Calculated properties

| crystal | space group | system | theory | computed lowest direct bandgap [eV] | experimental value |
|---|---|---|---|---|---|
| CaBaF₂Cl₂ | R3̄m | under 1 GPa | HSE06@PBE | 5.340 | - |
| Zn₃MgO₄ | Amm2 | - | rSCAN | 1.808 | Zn3MgO4 (alloy, P63mc): band gap 3.83 eV (film, optical absorption) |
| ferroelectric orthorhombic HfO₂ | - | (001)-plane biaxial strain: -2.4% | DFT-PBE | 4.550 | unstrained HfO2 (phase not stated): smallest direct gap 5.9 eV |
| GaInY₂O₆ | P6̄m2 | - | DFT-PBE | 2.711 | - |
| Al₃GaN₄ | Pm | - | GW (G0W0 from PBE) | 5.027 | Al0.75Ga0.25N (alloy, wurtzite, P63mc): band gap 5.25 eV (film, 300 K, deep-UV photoluminescence) |
| YMgKN₂ | P4̄m2 | under 4 GPa | HSE06@PBE | 2.896 | - |
| ZrHfY₄Si₂O₁₄ | Cm | - | DFT-PBEsol | 4.720 | - |
| SrHF | F4̄3m | - | PBE0 | 6.997 | - |
| ZrSn2S6 | P-3m1 | at 3 GPa | LDA (VWN) | 1.186 | - |
| TiSiC₂ | P6₃mc | in the TaSiC₂ lattice | DFT-r2SCAN | 1.275 | - |
| GaAlPAs | Pmc2₁ | +3.6% [001]/[010] shear strain | HSE06@PBE | 1.983 | - |
| SiGe | P6₃mc | (0001)-plane biaxial strain: -1.5% | PBE0 | 1.853 | - |
| BiSbS₃ | - | atomically thin sheet | DFT-r2SCAN | 1.450 | - |
| Al₃BN₄ | Pm | - | mBJ | 5.259 | - |
| GaAlAs₂ | P4̄m2 | (001)-plane biaxial strain: +0.8% | HSE06@PBE | 1.754 | - |
| TaBiO₄ | Cmmm | - | DFT-r2SCAN | 2.136 | TaBiO4 (P-1): band gap 2.77 eV (powder, UV-visible diffuse reflectance) |
| TiHfO₄ | P4̄m2 | - | GW (G0W0 from PBE) | 4.018 | - |
| SnSiC₂ | P6₃mc | under uniaxial strain of -1.5% in the [0001] direction | DFT-PBEsol | 2.203 | - |
| ZnGeO2 | Cmc21 | at 3 GPa | HSE06@PBE | 3.120 | - |
| Cs2RbSn3I9 | P-3m1 | - | DFT-PBEsol | 0.406 | - |
| RuSe₂ | Pnnm | - | DFT-PBE | 1.146 | - |
| InY₃N₄ | Pm3̄m | in the Sc₃InN₄ lattice | WC | 0.437 | - |
| Ge₃Si | P4̄m2 | - | DFT-PBE | 0.429 | - |
| In2AsP | P3m1 | -1% biaxial strain in the (0001) plane | B3PW91 | 1.030 | - |